First-principles data

Crystal & Space group & System & Functional & Remark & Result & observed \\
\hline
AlBaGeH & P3m1, #156 & under uniaxial strain of +1.5% in the [0001] direction, other dimensions fixed & TASK & - & theoretical smallest direct gap 1.871 eV & - \\
Al$_4$NP$_2$As & P3m1, #156 & at p = 7.5 GPa & HSE03+SOC & - & theoretical smallest direct gap 0.551 eV & - \\
HfZr2O6 & P-3m1 & - & DFT-r2SCAN & - & theoretical smallest direct gap 4.213 eV & - \\
C8H6N2O2S4 & P-1 & at 1.5 GPa & HISS & - & theoretical smallest direct gap 2.121 eV; hole mass (harmonic mean over directions) 0.663 m_e & - \\
quartz (silicon dioxide) & P3$_2$21, #154 & - & DD-RSH-CAM & - & theoretical smallest direct gap 11.11 eV; median energy of the optical transitions 18.97 eV & SiO2 (P42/mnm): optical gap 8.75 eV (single crystal, 290 K, optical absorption threshold) \\
Mg6SSeTe4 & P3m1 & - & DFT-r2SCAN & - & theoretical smallest direct gap 2.409 eV & - \\
SbSO & I4/mmm, #139 & at p = 2 GPa & DFT-HSE06 & doubtful & theoretical smallest direct gap 1.374 eV & - \\
Ba2AsBr & R-3m & - & PBEsol+D3(BJ) & - & theoretical smallest direct gap 1.187 eV & - \\
C$_{14}$H$_{18}$Ag$_2$Cl$_4$N$_2$ & C2/m, #12 & biaxially strained by -3% in the (001) plane & HISS & - & theoretical smallest direct gap 1.790 eV & - \\
C$_5$H$_{11}$NO$_2$ & P2$_1$/c, #14 & at p = 2 GPa & DD-PBE0 & - & theoretical smallest direct gap 9.749 eV & - \\
ZnCs2CdF6 & P4/mmm, #123 & under an applied pressure of 3 GPa & DFT-HSE06 & - & theoretical smallest direct gap 6.703 eV & - \\
Cd5OTe4 & I-4m2 & - & GW (G0W0 from r2SCAN) & - & theoretical smallest direct gap 1.273 eV & - \\
C$_6$H$_2$F$_4$O$_2$ & P2$_1$/c, #14 & biaxially strained by +2% in the (010) plane & HSE06+D3(BJ) & - & theoretical smallest direct gap 4.329 eV; energy relative to the unstrained cell 0.819 meV/atom; mean in-plane stress, positive in tension 0.590 GPa & - \\
C26H10N4 & P-1 & at 6 GPa & EV93 & - & theoretical smallest direct gap 0.460 eV & - \\
lanthanum thallium selenide LaTlSe$_2$ & R$\bar{3}$m, #166 & - & WC & - & theoretical smallest direct gap 2.026 eV & - \\
Pb$_2$Sn$_2$GeSTe$_4$ & Imm2, #44 & biaxially strained by +1% in the (001) plane & DFT-r2SCAN & - & theoretical smallest direct gap 0.866 eV & - \\
Y$_2$GeBr$_2$ & P$\bar{3}$m1, #164 & - & HSE06+D3(BJ) & - & theoretical smallest direct gap 0.979 eV & - \\
CuLuSrS$_2$Se & Cmcm, #63 & - & SCAN0 & - & theoretical smallest direct gap 3.156 eV & - \\
C$_8$H$_{12}$S$_4$ & P$\bar{1}$, #2 & - & rVV10 & - & theoretical smallest direct gap 1.375 eV & - \\
zirconium(IV) molybdate (ZrMo$_2$O$_8$) & P$\bar{3}$m1, #164 & at p = 6 GPa & r2SCAN0 & - & theoretical smallest direct gap 5.478 eV & - \\
CaHfPb2O6 & P4mm & - & r2SCANh & - & theoretical smallest direct gap 2.951 eV & - \\
C$_6$H$_6$N$_4$O$_2$ & P$\bar{1}$, #2 & +3% biaxial strain parallel to (001), zero out-of-plane strain & HISS & - & theoretical smallest direct gap 4.833 eV; hole mass (harmonic mean over directions) 5.317 m_e & - \\
C$_{10}$H$_{14}$O$_4$Pt & P$\bar{1}$, #2 & +1% biaxial strain parallel to (001), zero out-of-plane strain & DFT-HSE06 & - & theoretical smallest direct gap 3.671 eV & - \\
pyrochlore yttrium zirconate & - & under uniaxial strain of +3.6% in the [001] direction, other dimensions fixed & DFT-PBEsol & - & theoretical smallest direct gap 2.762 eV & - \\